formula; space group; system; theory; remark; result; experimental value
ordered Sr0.5Ca0.5F2; R-3m, rhombohedral; -; PBEsol; -; computed band gap 6.89 eV; -
Ca3Ag3SbP2; P-62m; -; r2SCAN; -; atomic volume 21.6 Å³/atom; -
ordered Al0.5In0.5B3N2P2; Pm, monoclinic; -; PBE+D3(BJ); -; atomic volume 12.9 Å³/atom; -
CoCO3; R-3c, rhombohedral; v_{C}^0 center, 40-site supercell; PBE; doubtful: the moment doesn't fit the electron count, so bands are partly filled on this k-mesh; "total spin moment ms of the cell 1.89 μ_B; maximum local spin moment 2.483 μ_B"; -
ZrCuSiAs; P4/nmm, tetragonal; -; PBE; -; "lattice parameter a 3.675 Å; cell parameter along the c axis 9.680 Å"; a = 3.661, c = 9.604 Å (powder X-ray diffraction)
TaWN2; P3m1, trigonal; (11-20) surface plane, film thickness 7.6 Å; PBEsol; -; E_surf 1.52 J m⁻²; -
GaN; -; (10-10) surface plane, film thickness 8.3 Å; HSE06@PBE; -; electron affinity 3.67 eV; electron affinity 4.06 eV ((10-10) face, scanning tunnelling spectroscopy in vacuum)
ordered Ga0.6Al0.4P0.4As0.6; Imm2, orthorhombic; Fe_{Ga} center (site 2 of 2), Fe doping level: 6.67%; rSCAN; doubtful; computed largest gap near EF 0.533 eV; -
MnP-type NiSi; -; (001) surface plane, film thickness 5.6 Å; LDA; doubtful: it includes the strain energy of another functional's geometry; E_surf 2.12 J m⁻²; -
Nb4N3; Fmmm; -; LDA; -; "lattice parameter a 6.134 Å; cell parameter along the b axis 6.140 Å; cell parameter along the c axis 8.536 Å; mass per unit volume 8.546 g/cc; avg. NN distance rNN 2.145 Å; mean nearest-neighbour (NN) distance of nitrogen for a coordination number of 6 2.161 Å"; NbN0.75 (alloy, γ, I4/mmm): density 8.32 g/cm³ (pycnometric)
BiSb5Te9; Cm; sheet, 2 layers; PBE+D3(BJ); -; valence band maximum below the vacuum level 4.71 eV; -
Sn3CGe2; P3m1, trigonal; -; PET-OMat-S (machine-learned potential); -; E_f 0.48 eV/atom; -
BeSiCTe; R3m, rhombohedral; 2D form, 1 monolayer; PBE+D3(BJ); -; E_f 0.70 eV/atom; -
TiN; -; O_{N} center, 1-in-16 replacement; r2SCAN; -; N(E) within ~0.4 eV of EF 0.405 states/eV per atom; -
Cd2HgS2Te; P3m1, trigonal; -; SCAN; doubtful: it includes the strain energy of another functional's geometry; E_f -0.43 eV/atom; -
ordered Mg0.5Zn0.5O; P3m1, trigonal; (11-20) surface plane, film thickness 9.8 Å; PBEsol; -; electron affinity 3.71 eV; -
GeSb2SeTe3; R3m, rhombohedral; 2D form, 1 monolayer; rev-vdW-DF2; -; "avg. NN distance rNN 2.947 Å; z_max − z_min of the atomic positions 10.87 Å; lattice parameter a 4.181 Å"; -
Mg2GeO4; Imma; neutral O vacancy (site 4 of 4), 28-atom cell, from the pure elements; SevenNet-0 (machine-learned potential); -; ΔEf 4.58 eV; -
Ti4CrMoN6; C2/m, monoclinic; -; PBEsol; -; atomic volume 9.2 Å³/atom; -
PbSeO3; P21/m, monoclinic; 2D form, 3L; r²SCAN+rVV10; doubtful; conduction-band effective mass 1.34 mₑ; -
NiHg2CdPb2; R-3m, rhombohedral; (11-20) surface plane, film thickness 4.6 Å; PBEsol; -; "avg. NN distance rNN 2.640 Å; separation of the film's two opposite outermost atomic planes 2.953 Å; shortest nearest-neighbor distance 2.558 Å"; -
HfWC; -; (11-20) film, about 8 Å thick, with Ta for the outermost Hf; rev-vdW-DF2; -; N(E) within ~0.2 eV of EF 0.568 states/eV per atom; -
CaBi2; Cmcm, orthorhombic; (001) surface plane, film thickness 11.3 Å; r²SCAN+D3(BJ); -; work function 3.86 eV; -
TiTaW2; Pmmm, orthorhombic; -; PBEsol; -; "lattice parameter a 3.168 Å; cell parameter along the b axis 4.478 Å; cell parameter along the c axis 4.529 Å"; -